First-principles data

crystal & space group & case & method & remark & volume [Å³/atom] & measured \\
\hline
Zr₂Ag & I4/mmm & at 1.5 GPa & DFT-PBEsol & doubtful & 20.3 & Zr2Ag (I4/mmm) at ambient pressure: volume = 21.08 Å³/atom (diffraction) \\
defect chalcopyrite cadmium indium telluride & - & - & DFT-PBEsol & - & 34.2 & volume = 34.10 Å³/atom (diffraction) \\
VCoSi & F4̄3m & - & SevenNet-l3i5 (machine-learned potential) & - & 13.5 & VCoSi (Pnma): volume = 12.23 Å³/atom (293 K, diffraction) \\
Sc₄Mn₇Al & P3̄m1 & -2% uniaxial strain along [11-20] & DFT-PBEsol & - & 13.7 & - \\
OsMnCoSi & F4̄3m & - & DFT (r2SCAN) & - & 12.1 & - \\
Cu2NBr & P-4m2 & - & PET-OMAD-S (machine-learned potential) & - & 15.7 & - \\
matlockite-type yttrium oxide chloride & - & +1.5% biaxial strain in the (110) plane & DFT-PBE & - & 17.6 & unstrained YOCl (P4/nmm): volume = 16.75 Å³/atom (diffraction) \\
PbCd₃S₄ & R3m & - & optB88-vdW & - & 28.6 & - \\
RhCu & Cmmm & - & PET-OMat-S (machine-learned potential) & - & 13.4 & - \\
TaW₂Mo₃C₆ & P3m1 & +0.75% biaxial strain in the (0001) plane & DFT-PBE & - & 10.8 & - \\
pyrochlore cadmium pyroantimonate & - & - & SevenNet-l3i5 (machine-learned potential) & - & 12.9 & - \\
simple cubic elemental antimony & - & - & MACE-MPA-0 (machine-learned potential) & - & 30.0 & volume = 31.55 Å³/atom (diffraction) \\